Calculated properties

| Crystal | Symmetry | Method | κ_L (Slack, 300 K) [W/(m K)] | experimental value |
|---|---|---|---|---|
| zircon (ZrSiO4) | - | Slack's formula on r2SCAN's elastic constants | 15.5 | thermal conductivity 0.05 W/(cm K), or 5 W/(m K) (zircon, ceramic) |
| zincblende AlN | - | Slack's formula on r2SCAN's elastic constants | 120.2 | AlN (P63mc): thermal conductivity 260 W/(m K) (ceramic, >99.8% purity) |
| monoclinic SiTeS | P21/c | Slack's formula on r2SCAN's elastic constants | 0.2 | - |
| monoclinic YCuTe2 | P2/m | Slack's formula on r2SCAN's elastic constants | 2.3 | - |
| orthorhombic BaSrTa2O7 | Immm | Slack's formula on r2SCAN's elastic constants | 6.91 | - |
| orthorhombic VO | Pmmn | Slack's formula on r2SCAN+U's elastic constants | 35.6 | - |
| hexagonal Sc2O2S | P63/mmc | Slack's formula on r2SCAN's elastic constants | 13.7 | - |
| hexagonal NaMo3Se3 | P63/m | Slack's formula on r2SCAN+rVV10's elastic constants | 1.3 | - |
| spinel HgIn2S4 | - | Slack's formula on r2SCAN's elastic constants | 1.0 | - |
| tetragonal ordered MgSe0.5S0.5 | P-4m2 | Slack's formula on r2SCAN+rVV10's elastic constants | 2.7 | - |
| triclinic Sr2Co(SO3)3 | P-1 | Slack's formula on r2SCAN+U's elastic constants | 1.0 | - |
| inverse spinel NiFe2O4 | Imma | Slack's formula on r2SCAN+U's elastic constants | 6.2 | NiFe2O4 (Fd-3m): thermal conductivity 12.3 W/(m K) (polycrystal, 93.3% dense, 300 K, laser flash diffusivity) |
| tetragonal CaMg3SiN4 | I41/a | Slack's formula on r2SCAN's elastic constants | 5.1 | - |
| triclinic Cu2Cd3(AsO4)4 | P1 | Slack's formula on r2SCAN+U's elastic constants | 0.7 | - |
| wurtz-kesterite Ag2ZnSiS4 | - | Slack's formula on r2SCAN's elastic constants | 0.858 | - |
| tetragonal ordered Mg0.5Zn0.5S | P-4m2 | Slack's formula on r2SCAN's elastic constants | 4.9 | - |
| orthorhombic Ag2SnSe2S | Cmc21 | Slack's formula on r2SCAN+rVV10's elastic constants | 0.3 | - |
| Al4GeO8 | C2/m | Slack's formula on r2SCAN's elastic constants | 21.0 | - |
| NaNb2O4(AsO4) | P21/c | Slack's formula on r2SCAN's elastic constants | 2.02 | - |
| YIn(BO3)2 | R-3 | Slack's formula on r2SCAN's elastic constants | 7.3 | - |
| Al3O3(PO4) | R3m | Slack's formula on r2SCAN's elastic constants | 18.5 | - |
| monoclinic Ba2VO4 | P21/c | Slack's formula on r2SCAN+U's elastic constants | 1.7 | - |
| monoclinic Li(C2H3N)(BF4) | P21/c | Slack's formula on r2SCAN's elastic constants | 0.199 | - |
| scheelite-type ZrGeO4 | - | Slack's formula on r2SCAN's elastic constants | 10.71 | - |